DFT results

trigonal B5AlSb6 (P3m1), point defect Si_B (site 3 of 5), 1 in 20 by r²SCAN (remark: doubtful) -> electronic DOS in a window of about ±0.4 eV centered on the Fermi energy 0.132 states/eV per atom
tetrataenite (FeNi) by AM05 -> total magnetic moment per atom 1.58 μB/atom [expt.: FeNi (alloy, Fm-3m): saturation moment per atom 1.64 μB (magnetic induction)]